First-principles data

Measurements on CoPt (CuAuI type, P4/mmm) find an ordered moment of 1.6 μB (for Co, ordered). Measurements on CoPt (L1_0, P4/mmm) find a saturation magnetisation of 1.01 T. r²SCAN gives CoPt (P-3m1) a largest atomic moment of 2.13 μB, a magnetisation of 0.00 T, a size of the spin polarisation at Fermi level of 0.00 % and a lead of parallel spins over the best other order of -11.6 meV per magnetic atom.
r²SCAN gives Ba2BiTaO6(10-14) (R-3) (remark: perhaps lowered by a distortion) a surface energy of 0.56 J/m².
r²SCAN gives the (20-1) surface of Pd5Ge2 (C2/c) a work function of 4.81 eV.
r2SCAN with independent particles and HSE06's gap, at 589 nm gives Ba7Sr6Hg(O2)14 (P-1) (gap: HSE06, wavelength: 589, thickness: 500) a refractive index at 589 nm, if that lies below the direct gap of 1.86 and a birefringence at 589 nm, if that lies below the direct gap of 0.165.
r²SCAN predicts that C14 Laves phase ScTc2 has a volume of 16.8 Å³ per atom.
As measured, SiO2 (phase not stated) has a formation enthalpy of -217.7 kcal/mol, or -3.147 eV/atom (298 K, crystalline). r²SCAN gives SiO2 (R-3c) an energy of formation of -2.91 eV per atom.
LAK gives Mg14Zn15Al2Si29P60 (I-4) an energy of formation of -0.48 eV per atom.
r²SCAN gives Th2Pd6Ge (Fm-3m) a density of 11.37 g/cm³, a cohesive energy of 5.21 eV/atom and a states at Fermi level of 0.71 per eV per atom.
HSE06 predicts that Cu2BeGeSe4 (I-4) has a theoretical least direct gap of 1.49 eV and a theoretical band gap with spin-orbit coupling of 1.33 eV.
r2SCAN+rVV10 predicts that AgCuSc2O4 (R-3m) has a shear modulus of 41 GPa and a Young's modulus of 114 GPa.
r2SCAN+rVV10 predicts that the (230) surface of Cs3SbS4 (Pnma) (remark: perhaps lowered by a distortion) has a surface energy of 0.31 J/m².
LDA against the same structure predicts that UNi2P2 (I4/mmm) (compare: structure) has an energy in LDA above the lower structure in its try's report of 26 meV per atom.
r²SCAN predicts that Pb3Mn2V3O12F (P63/m) has an energy of formation of -2.18 eV per atom.
HSE06 predicts that Sr5CuV3O13 (P63/m) has a theoretical band gap of 3.75 eV.
r2SCANh gives SmTiO2N (Pmc21) (remark: 4f levels left out) a theoretical band gap of 2.63 eV.
r²SCAN predicts that Al5Si18C20PN4(010) (Pm) (remark: may be polar) has a surface energy of 2.89 J/m².
r²SCAN predicts that KGaTiO4(100) (I-4) has an ionization potential of 6.69 eV.
r²SCAN predicts that BiAsO4 (I41/a) has an electronic permittivity by r2SCAN of 4.97.
r2SCAN+rVV10 predicts that the (01-12) surface of MgHgTe2 (R-3m) (remark: perhaps lowered by a distortion) has a surface energy of 0.69 J/m².
r²SCAN predicts that CsV7O16 (P-4) has a states at Fermi level of 0.163 per eV per atom.
r2SCAN+U gives a neutral missing O atom (v_{O}) in K2Mn(SO4)F3 (Pbcn) (μ_O at the O-rich limit) a defect formation energy of 2.98 eV.
a learned potential, on a structure that the potential relaxed and DFT didn't predicts that LiZrTe5 (Cmcm) has a volume by a learned potential, on a structure that it relaxed and DFT didn't of 32.28 Å³ per atom, a formation energy by a learned potential, on a structure that it relaxed and DFT didn't of -0.590 eV per atom and an energy above rivals by a learned potential, on a structure that it relaxed and DFT didn't of 157 meV per atom.
r2SCAN+rVV10 gives CaCdP2S6 (C2) a theoretical band gap of 2.96 eV.
When Bi2Ge3Te6 (R3m) is measured, the volume is 28.37 Å³/atom (diffraction). r2SCAN+D4 predicts that Bi2Ge3Te6 (R-3m) has a volume of 30.4 Å³ per atom.
r2SCAN+D4 gives LiBiO2(OH)2 (C2/m) a shear modulus of 26 GPa and a Young's modulus of 67 GPa.
r²SCAN predicts that GaCr(BO3)2 (R-3) has a density of 4.61 g/cm³, an energy above competing phases of 1 meV/atom and a cohesive energy of 6.01 eV/atom.
r²SCAN predicts that Na23In(CN2)12 (Cm) has an electronic permittivity by r2SCAN of 2.82.
r²SCAN predicts that Pb3Ru3O10 (Imm2) has a bulk modulus of 144 GPa.
r²SCAN gives Al4SnSb2Te(101) (P-42m) a surface energy of 0.65 J/m².
r²SCAN predicts that MgHfW3O12 (P213) has a shear modulus of 23 GPa and a Young's modulus of 58 GPa.
r2SCANh predicts that Ag15Au2Ir15S32 (C2/m) has a volume of 19.7 Å³ per atom.
r²SCAN predicts that Ni2RuRe3O11F (Amm2) has a theoretical band gap of 0.00 eV.